[GGA-PBEsol] GaB3As3Sb (Pmm2), Sn substituting for B (site 2 of 3), 1 in 12: unit-cell edge length a = 3.702 Å, lattice constant b = 3.608 Å, cell parameter along the c axis = 10.46 Å, ⟨d⟩ from the doped site to its 4 NNs = 2.692 Å, relative change in mean atomic volume = 4.228 %
[LDA] GaSc5N6 (P-3m1), C substituting for N (site 3 of 3), 16.7% C: unit-cell edge length a = 3.127 Å, cell parameter along the c axis = 15.35 Å, ⟨d⟩ from the doped site to its 6 NNs = 2.230 Å, relative change in mean atomic volume = 1.960 %
[r²SCAN] barium iridium oxide Ba2IrO4 (No. 139): unit-cell edge length a = 4.011 Å, cell parameter along the c axis = 13.35 Å [measured: a = 4.03, c = 13.333 Å (K2NiF4-type layered perovskite, tetragonal)]
[r²SCAN] Cd3S2Te2Zn (No. 35): unit-cell edge length a = 8.589 Å, lattice constant b = 8.715 Å, cell parameter along the c axis = 6.061 Å
[GGA-PBE] magnesium tin oxide MgSn2O3 (No. 11), Ga_Mg center, 1 in 4: unit-cell edge length a = 6.429 Å, lattice constant b = 3.877 Å, cell parameter along the c axis = 9.027 Å, ⟨d⟩ from the doped site to its 4 NNs = 2.066 Å, relative change in mean atomic volume = -1.746 %
[LDA] MoP, (10-10) film, about 8 Å thick: unit-cell edge length a = 3.179 Å, lattice constant b = 6.360 Å, mean nearest-neighbour distance = 2.363 Å, distance between the outermost atomic planes = 7.438 Å
[GGA-PBEsol] GeNiPtSi (No. 31): unit-cell edge length a = 3.494 Å, lattice constant b = 5.515 Å, cell parameter along the c axis = 5.849 Å, crystal density = 10.45 g cm⁻³, mean nearest-neighbour distance = 2.399 Å, closest atom–atom distance = 2.370 Å
[GGA-PBEsol] ordered Hf0.25Zr0.75 (No. 194), W_Hf center, 1 in 6: unit-cell edge length a = 6.308 Å, cell parameter along the c axis = 5.077 Å, ⟨d⟩ from the doped site to its 12 NNs = 3.079 Å, relative change in mean atomic volume = -1.567 %
[LDA] CdSSeZn (No. 8), under +1.5% of biaxial strain in the (11-20) plane (on the ordered crystal's own axes): unit-cell edge length a = 7.008 Å, lattice constant b = 3.927 Å, cell parameter along the c axis = 13.46 Å
[GGA-PBEsol] lanthanum yttrium lutetium oxide LaY2LuO6 (No. 6), Al_Y center (7-fold site), 1 in 6: unit-cell edge length a = 5.975 Å, lattice constant b = 3.643 Å, cell parameter along the c axis = 6.299 Å, ⟨d⟩ from the doped site to its 7 NNs = 2.367 Å, relative change in mean atomic volume = -0.271 %
[r²SCAN] tantalum silicide Ta2Si (No. 140), As_Si center, 6.25% As: unit-cell edge length a = 6.165 Å, cell parameter along the c axis = 5.068 Å, ⟨d⟩ from the doped site to its 10 NNs = 2.641 Å, relative change in mean atomic volume = 0.267 %
[PBE+D3(BJ)] TaMoS2Se2 (P-6m2), Sb substituting for Mo, under -3% of biaxial strain in the (0001) plane (on the ordered crystal's own axes), 1 in 4: unit-cell edge length a = 3.186 Å, cell parameter along the c axis = 12.40 Å, ⟨d⟩ from the doped site to its 6 NNs = 2.523 Å, relative change in mean atomic volume = -0.609 %
[GGA-PBE] BaCl2F2Sr (No. 74), Se_Cl center (9-fold site), 1 in 8: unit-cell edge length a = 6.080 Å, lattice constant b = 6.154 Å, cell parameter along the c axis = 14.51 Å, ⟨d⟩ from the doped site to its 9 NNs = 3.260 Å, relative change in mean atomic volume = 1.492 %
[GGA-PBE] AsGaInP (No. 160), Zn_In center, 14.3% Zn: unit-cell edge length a = 4.107 Å, cell parameter along the c axis = 20.25 Å, ⟨d⟩ from the doped site to its 4 NNs = 2.419 Å, relative change in mean atomic volume = -1.984 %
[GGA-PBE] zirconium tantalum boride ZrTaB2 (No. 166), Cl_B center, 25% Cl: unit-cell edge length a = 3.392 Å, cell parameter along the c axis = 18.72 Å, ⟨d⟩ from the doped site to its 6 NNs = 3.054 Å, relative change in mean atomic volume = 16.68 %
[PBE+D3(BJ)] TaMo3S8 (P-6m2), Re substituting for Mo (site 1 of 2), 1 in 9: unit-cell edge length a = 3.188 Å, cell parameter along the c axis = 23.91 Å, ⟨d⟩ from the doped site to its 6 NNs = 2.388 Å, relative change in mean atomic volume = -0.786 %
[r²SCAN] Te5Se (C2), Cl substituting for Se, 1 in 6: unit-cell edge length a = 14.07 Å, lattice constant b = 4.551 Å, cell parameter along the c axis = 7.862 Å, ⟨d⟩ from the doped site to its 2 NNs = 2.822 Å, relative change in mean atomic volume = -1.401 %
[GGA-PBE] SnSi5Ge6 (P3m1), C substituting for Ge (site 5 of 6), 16.7% C: unit-cell edge length a = 3.900 Å, cell parameter along the c axis = 19.30 Å, ⟨d⟩ from the doped site to its 4 NNs = 2.204 Å, relative change in mean atomic volume = -8.680 %
[rVV10] MoSeTe (No. 186): unit-cell edge length a = 3.477 Å, cell parameter along the c axis = 13.63 Å, crystal density = 7.038 g cm⁻³, mean nearest-neighbour distance = 2.642 Å, mean interlayer spacing ⟨d⟩ = 6.817 Å
[GGA-PBE] ordered In0.8Al0.2As (No. 160): unit-cell edge length a = 4.311 Å, cell parameter along the c axis = 52.83 Å
[r²SCAN] stibiocolumbite (NbO4Sb), Sn_Sb center, 25% Sn: unit-cell edge length a = 5.582 Å, lattice constant b = 4.951 Å, cell parameter along the c axis = 11.83 Å, ⟨d⟩ from the doped site to its 5 NNs = 2.177 Å, relative change in mean atomic volume = -0.115 %
[PBE+D3(BJ)] W2S3Te (P3m1), Br substituting for S (site 3 of 3), 1 in 12: unit-cell edge length a = 3.247 Å, cell parameter along the c axis = 12.58 Å, ⟨d⟩ from the doped site to its 3 NNs = 2.651 Å, relative change in mean atomic volume = 1.241 %
[rev-vdW-DF2] WMoTe4 (Pmmn): unit-cell edge length a = 3.536 Å, lattice constant b = 14.08 Å, cell parameter along the c axis = 6.125 Å, crystal density = 8.605 g cm⁻³, mean nearest-neighbour distance = 2.733 Å, mean interlayer spacing ⟨d⟩ = 7.042 Å
[GGA-PBE] MgPb (R-3m): unit-cell edge length a = 3.562 Å, cell parameter along the c axis = 14.68 Å, crystal density = 7.149 g cm⁻³, mean nearest-neighbour distance = 3.196 Å, closest atom–atom distance = 3.196 Å